DFT results

r²SCAN gives Mn3 O4 (space group I41/amd, no. 141) an average volume per atom of 11.1 Å^3/atom. As measured, it has a volume of 11.25 Å³/atom (295 K, diffraction).

B3LYP predicts that hexagonal La2O3 (space group P-3m1, no. 164) has an average volume per atom of 16.9 Å^3/atom. In the lab, La2O3 (Ia-3) shows a volume of 18.62 Å³/atom (diffraction).

SCAN gives B2S3-I an average volume per atom of 20.8 Å^3/atom. Measurements on it find a volume of 20.04 Å³/atom (diffraction).

vdW-DF3-opt2 gives tarapacaite (K2CrO4) an average volume per atom of 16.3 Å^3/atom. In experiments on K2CrO4 (Pnma), the volume is 16.84 Å³/atom (diffraction).

vdW-DF-cx gives K2 Pd1 Se10 (space group Pbam, no. 55) an average volume per atom of 28.2 Å^3/atom.

B3LYP gives Gd1 Rh2 Si2 (space group I4/mmm, no. 139) an average volume per atom of 16.9 Å^3/atom.

r2SCAN+rVV10 predicts that Ce1 Na1 P2 Se6 (space group P21/c, no. 14) has an average volume per atom of 25.2 Å^3/atom. Experiment gives Ce1 Na1 P2 Se6 (P21/c) a volume of 25.52 Å³/atom (293 K, diffraction).

r2SCAN+D4 predicts that green phase BaTm2CuO5 has an average volume per atom of 13.1 Å^3/atom. When it is measured, the volume is 13.39 Å³/atom (diffraction).

LAK gives Eu (space group Im-3m) an average volume per atom of 44.9 Å^3/atom.

GGA-PBE gives Li3Al2 (space group R-3m) an average volume per atom of 16.1 Å^3/atom.

LAK gives cotunnite-type SnCl2 (space group Pnma, no. 62) an average volume per atom of 28.4 Å^3/atom. When it is measured, the volume is 26.49 Å³/atom (diffraction).

revPBE predicts that AlB2-type MnB2 (space group P6/mmm) has an average volume per atom of 7.8 Å^3/atom. Experiment gives it a volume of 7.93 Å³/atom (diffraction).

rVV10 gives Heusler Ni2TiIn an average volume per atom of 14.6 Å^3/atom.

r2SCAN+D3 gives W18O49 (space group P2/m) an average volume per atom of 13.1 Å^3/atom. Experiment gives it a volume of 13.13 Å³/atom (diffraction).

rev-vdW-DF2 predicts that spinel Yb2CdS4 has an average volume per atom of 24.5 Å^3/atom. Experimentally, it has a volume of 24.24 Å³/atom (diffraction).

AM05 gives Ba1 I4 O12 Pd1 (space group P1, no. 1) an average volume per atom of 17.1 Å^3/atom. Measurements on it find a volume of 16.60 Å³/atom (293 K, diffraction).

r²SCAN predicts that Bi2 O6 W1 (space group Pca21, no. 29) has an average volume per atom of 13.9 Å^3/atom. When Bi2 O6 W1 (Pca21) is measured, the volume is 13.55 Å³/atom (diffraction).

HSE06 gives MgCr2O4 (space group Fd-3m) an average volume per atom of 10.3 Å^3/atom. In experiments on it, the volume is 10.32 Å³/atom (293 K, diffraction).

r2SCAN0 predicts that H9 K2 Re1 (space group P-62m, no. 189) has an average volume per atom of 11.9 Å^3/atom. Experimentally, it has a volume of 12.23 Å³/atom (diffraction).

GGA-PBE gives full-Heusler Co2MnSi an average volume per atom of 11.2 Å^3/atom. Measurements on Co2MnSi (Fm-3m) find a volume of 11.09 Å³/atom (diffraction).

PET-OMat (a learned potential that was trained on PBE), at its own relaxed structure and not DFT's predicts that erlichmanite (OsS2) has an average volume per atom of 15.2 Å^3/atom. Measurements on it find a volume of 14.79 Å³/atom (diffraction).

BLYP gives Li2TiGeO5 (space group P4/nmm) an average volume per atom of 11.4 Å^3/atom.

GGA-PBEsol gives Ba5 Nb4 O15 (space group P-3m1, no. 164) an average volume per atom of 14.1 Å^3/atom. Experimentally, Ba5 Nb4 O15 (P-3m1) has a volume of 14.28 Å³/atom (298 K, diffraction).

GGA-PBEsol predicts that CrB-type NiB has an average volume per atom of 7.8 Å^3/atom. Measurements on it find a volume of 8.02 Å³/atom (diffraction).

vdW-DF3-opt2 predicts that Ba1 S2 Sn1 (space group P21/c, no. 14) has an average volume per atom of 28.6 Å^3/atom. Experiment gives Ba1 S2 Sn1 (P21/c) a volume of 28.57 Å³/atom (diffraction).

GGA-PBE gives Ga1 Hf1 Ni2 (space group Fm-3m, no. 225) an average volume per atom of 14.1 Å^3/atom. Experiment gives it a volume of 13.81 Å³/atom (diffraction).

revPBE+D3 gives RbCuZrSe3 (space group Cmcm) an average volume per atom of 24.1 Å^3/atom.

HSEsol predicts that CdI2-type GeI2 (space group P-3m1) has an average volume per atom of 35.5 Å^3/atom. Experimentally, GeI2 (P-6m2) has a volume of 32.94 Å³/atom (diffraction).

optB86b-vdW predicts that BaSn5 (space group P6/mmm) has an average volume per atom of 29.8 Å^3/atom.

revPBE+D3 gives berthierite (FeSb2S4) (space group Pnma, no. 62) (remark: D3 may have made this false) an average volume per atom of 19.9 Å^3/atom. In experiments on it, the volume is 21.77 Å³/atom (diffraction).

revPBE+D3 gives rock-salt LaN an average volume per atom of 18.2 Å^3/atom. When it is measured, the volume is 18.62 Å³/atom (diffraction).

optB88-vdW predicts that C15 NbCr2 (space group Fd-3m) has an average volume per atom of 13.9 Å^3/atom. In the lab, it shows a volume of 14.13 Å³/atom (diffraction).